DFT results

Within HSE06@PBE, the (010) surface of GaAlNP (space group Cm) (8.7 Å film) is found to have a theoretical energy band gap of 1.66 eV.
Within r²SCAN, YPtGe (space group F-43m) is found to have an atomic volume of 22.0 Å^3/atom.
The (100) surface of MgSiO3 (magnesium metasilicate) (space group C2/m) (d_slab = 6.3 Å) was studied in GGA-PBE, where its mean nearest-neighbor separation equals 1.725 angstrom, its slab thickness between the outermost nuclei equals 5.850 angstrom and its separation of the closest pair of atoms equals 1.635 angstrom.
A neutral Al vacancy in Sc3AlN4 (space group C2/m) (32-atom cell) was studied in GGA-PBEsol (remark: doubtful: the moment doesn't fit the electron count, so bands are partly filled on this k-mesh), where its theoretical max. energy gap near EF equals 0.461 eV and its theoretical energy separation between the highest filled and lowest empty states equals 0.000 eV.
The (11-20) surface of Al2NP (space group P3m1) (d_slab = 7.0 Å) was studied in LDA, where its E_vac − E_VBM equals 5.40 eV.
Within LDA, the (010) surface of RbAgHfTe3 (space group P2_1/m) (d_slab = 6.3 Å) is found to have a work function Φ of 4.37 eV.
Within GGA-PBEsol, Cd2ZnTe3 (space group C2) is found to have an avg. distance from Te to its 4 NNs of 2.750 angstrom.
Within GGA-PBEsol, the (11-20) surface of NiCu (space group P-6m2) (6.2 Å film) (remark: doubtful) is found to have a net spin moment of 0.21 Bohr magnetons per atom.
Within RPBE, the (100) surface of LaIrSi3 (space group I4mm) (d_slab = 8.6 Å) is found to have a DOS near EF (about ±0.2 eV) of 0.476 states/eV per atom.
Bi2TeSe2 (space group C2/m) was studied in HSE, where its theoretical min. direct gap equals 0.489 eV. When Bi2TeSe2 (alloy, R-3m) is measured, the band gap is 0.25 eV (ARPES at 10-80 K).
A 2D sheet of SnO (stannous oxide) (space group Pmn2_1) (2L) was studied in rVV10, where its E_vac − E_VBM equals 5.31 eV. Measurements on SnO (P4/nmm) find an ionisation energy of 4.65 eV (film, p-type, measured in air, photoelectron spectroscopy in air).
Within HSE06@PBE, the (110) surface of NaLiSe (space group F-43m) (d_slab = 13.8 Å) (remark: doubtful: the cells may differ in a second way, such as a distortion that only some of them made, so their differences needn't come from the stated change) is found to have a conduction band minimum below the vacuum level of 1.96 eV.
Within PET-OMat-S (machine-learned potential), Ag2CuAl (space group P3m1) is found to have a lowest zone-center optical phonon frequency (negative if imaginary) of 57.42 cm-1.
The (001) surface of neighborite (sodium magnesium fluoride) (d_slab = 5.3 Å) was studied in GGA-PBEsol, where its conduction band minimum below the vacuum level equals 2.08 eV.
A neutral Mg monovacancy (site 2 of 4) in ordered Mg0.875Zn0.125S (space group Cmmm) (calculated in a cell of 32 atoms) was studied in GGA-PBEsol (remark: doubtful: the moment doesn't fit the electron count, so bands are partly filled on this k-mesh), where its net spin magnetic moment per cell equals 1.155 μ_B and its maximum site-projected spin moment equals 0.098 μ_B.
Within r²SCAN, Li2AuGa (space group F-43m) is found to have a DOS near EF (about ±0.2 eV) of 0.284 states/eV per atom and an average band velocity magnitude at EF of 10.81 10⁵ m/s.
In3Al2P5 (space group R3m) was studied in PET-OMat-S (machine-learned potential), where its Hill-averaged shear modulus GH equals 36.33 GPa, its Hill-averaged Young's modulus equals 92.27 GPa, its C11 equals 120.4 GPa, its C12 equals 42.48 GPa, its C13 equals 35.24 GPa and its C33 equals 134.9 GPa.
CrFeCoZn (space group F-43m) was studied in LDA (remark: doubtful: it includes the strain energy of another functional's geometry), where its E_form equals 0.29 eV atom⁻¹.
A 2D sheet of rhombohedral bismuth(III) selenide (space group R-3m) (1-layer) was studied in LDA (remark: doubtful: it includes the strain energy of another functional's geometry), where its E_form equals -0.30 eV atom⁻¹.
The (010) surface of Si2N2O (space group Cmc21) (5.5 Å film) was studied in HSE, where its E_vac − E_VBM equals 7.26 eV.
Cs3RbLi2In2Cl12 (space group R3m) was studied in SevenNet-0 (machine-learned potential), where its E_form equals -1.73 eV atom⁻¹.
Within rVV10, a sheet of Ge2SSe (space group Pmc21) (1 layer) is found to have a theoretical min. direct gap of 1.451 eV. In experiments on bulk Ge2SSe (alloy, Pnma), the smallest direct gap is 1.38 eV (polarised absorption and photoreflectance).
Within r²SCAN, the (100) surface of In2GaTe3 (space group Immm) (4.3 Å film) is found to have a DOS near EF (about ±0.2 eV) of 0.507 states/eV per atom.
Within MACE-MPA-0+D3(BJ) (machine-learned potential), GaAl5P2As4 (space group Cm) is found to have a Debye temperature (elastic) of 389.1 K.
Within r²SCAN, the (001) surface of BaTeO3 (barium tellurite) (space group P2_1/m) (d_slab = 13.5 Å) is found to have a γ_surf of 0.21 J/m².
Within LDA, an Au-for-Co substitution (site 1 of 4) in Fe3Co4Ni5 (space group Pmm2) (dopant: Au, 25%) is found to have a DOS near EF (about ±0.4 eV) of 0.899 states/eV per atom, a spin polarization near EF of -46.97 %, a net spin magnetic moment per cell of 15.86 μ_B and a maximum site-projected spin moment of 2.781 μ_B.
The (110) surface of Heusler Co2MnGa (space group Fm-3m) (d_slab = 6.1 Å) was studied in GGA-PBE, where its γ_surf equals 2.07 J/m².
A 2D sheet of HfZrTa2Se8 was studied in GGA-PBEsol (remark: doubtful: it includes the strain energy of another functional's geometry), where its E_form equals -1.01 eV atom⁻¹.
A neutral H monovacancy (site 2 of 2) in RbNaH2O2 (space group Pm) (48-atom simulation cell, with respect to the elemental phases) was studied in r²SCAN (remark: doubtful: it includes the strain energy of another functional's geometry), where its ΔEf equals 2.66 eV.
The (0001) surface of ilmenite-type nickel(II) titanate (d_slab = 13.6 Å) was studied in GGA-PBEsol, where its work function Φ equals 6.78 eV.
Within optB88-vdW, the (110) surface of B2 TiZn (space group Pm-3m) (d_slab = 6.6 Å) is found to have a theoretical energy band gap of 0.00 eV.
Within HSE06@PBE, wurtzite boron phosphide (space group P6_3mc) is found to have a theoretical energy band gap of 1.67 eV. Measurements on BP (F-43m) find a band gap of 2.1 eV (indirect).